SevenNet-l3i5 (machine-learned potential) predicts that InAlSc₂N₄ in Pmm2 has an average volume per atom of 11.3 A^3/atom.
DFT (r2SCAN) gives MoHfCN in P6̄ (at 8 GPa) an average volume per atom of 11.5 A^3/atom.
rigid-ion Morse (force field) gives ZrAl₂BaO₆ in P2₁/m an average volume per atom of 13.3 A^3/atom.
DFT (PBEsol) gives platinum silicide in Fm3̄m an average volume per atom of 15.6 A^3/atom. In the lab, PtSi (Pnma) shows a volume of 14.79 Å³/atom (diffraction).
DFT (r2SCAN) predicts that MgZnO2 in P3m1 has an average volume per atom of 11.8 A^3/atom.
rigid-ion Morse (force field) gives GeSi3O8 in C2/m (-0.5% biaxial strain in the (100) plane) an average volume per atom of 8.6 A^3/atom.
DFT (PBE) gives Zn₂BeS₂Se in P3m1 an average volume per atom of 19.4 A^3/atom.
SevenNet-0 (machine-learned potential) gives Pb₆S₅Se in P2/m an average volume per atom of 27.6 A^3/atom.